Compound & Symmetry & Case & Method & Remark & Result & lab value \\
\hline
N$_{2}$TaTi & P$\bar{6}$m2 & - & r²SCAN & without LO-TO splitting & highest zone-center phonon 689 cm⁻¹ & - \\
HfN$_{4}$TiZr$_{2}$ & P4/mmm & - & r²SCAN & - & theoretical band gap 0.00 eV & - \\
WB & P-6m2 & - & r²SCAN & - & density of states within about 0.2 eV of the Fermi level 0.804 states/eV per atom; mean Fermi velocity 4.422 10⁵ m/s & - \\
ordered Sc$_{0.5}$Ga$_{0.5}$N & P3m1 & - & r2SCAN+SOC & - & electron effective mass 0.23 electron masses & - \\
Ag$_{3}$Ni & P$\bar{6}$m2 & - & GGA-PBEsol & doubtful & largest spin moment on one atom 0.101 μB & - \\
Nb$_{3}$W & Fm$\bar{3}$m & - & PET-OMAD-S (machine-learned potential) & - & shear modulus (Hill average) 34.47 GPa; Young's modulus (Hill average) 97.08 GPa; highest zone-centre vibration of the computed cell 230.0 cm⁻¹; energy of mixing from Nb and W in the Im-3m structure -10.14 meV/atom; Poisson's ratio (Hill average) 0.408; longitudinal speed of sound in a polycrystal 4.438 km/s & - \\
TiW$_{2}$ & P$\bar{3}$m1 & - & GGA-PBE & - & density of states within about 0.2 eV of the Fermi level 1.068 states/eV per atom; mean Fermi velocity 3.642 10⁵ m/s & - \\
InN$_{2}$Y & R$\bar{3}$m & - & DFT-LDA & - & electron effective mass 0.33 electron masses & - \\
CdMgSSe & R3m & - & MS2 & - & electron effective mass 0.19 electron masses & - \\
inverse perovskite AlCSc$_{3}$ & - & - & optB88-vdW & - & theoretical band gap 0.00 eV & - \\
BiCs$_{3}$ & Fm$\bar{3}$m & - & GGA-PBEsol & - & mean distance to the nearest neighbour 3.979 Å; lattice constant a 9.190 Å; mean distance from the Cs site to its 8 nearest neighbours 3.979 Å & a = 9.31 Å (powder, X-ray diffraction) \\
GeO$_{2}$ & I4$_{1}$/amd & - & HSE & - & theoretical band gap 4.26 eV & GeO2 (amorphous): optical gap 5.6 eV (absorption edge, fused glass) \\
CdZnSe2 & P-4m2 & -1% uniaxial strain along [001] & PBEsol on HSE06 bands with spin–orbit coupling & - & electron mobility at 300 K (mean over directions) 750.6 cm²/(V s); electron mobility at 300 K (along the stress) 730.9 cm²/(V s); electron mobility at 300 K (across the stress, on average) 760.5 cm²/(V s); hole mobility at 300 K (mean over directions) 63.48 cm²/(V s); hole mobility at 300 K (along the stress) 52.01 cm²/(V s); hole mobility at 300 K (across the stress, on average) 69.21 cm²/(V s) & - \\
zinc-blende CdSe & F$\bar{4}$3m & biaxially strained by -1% in the (001) plane & HSEsol & - & theoretical smallest direct gap 1.428 eV & unstrained CdSe (sphalerite, F-43m): band gap 1.7 eV (300 K, direct) \\
γ-TiAl & P4/mmm & -2.4% uniaxial strain along [110] & GGA-PBEsol & - & volume 15.7 Å³ per atom & - \\
alpha-Zr & P6$_{3}$/mmc & pressure: 3 GPa & GGA-PBEsol & - & lattice constant a 3.149 Å; lattice constant c 5.084 Å; density 6.938 g/cm³; mean distance to the nearest neighbour 3.125 Å; shortest distance from Zr to its first shell of neighbours 3.125 Å; longest distance from Zr to its first shell of neighbours 3.149 Å & Zr (P63/mmc) at ambient pressure: density 6.53 g/cm³; Zr (hcp, P63/mmc) at ambient pressure: a = 3.23, c = 5.133 Å (298 K) \\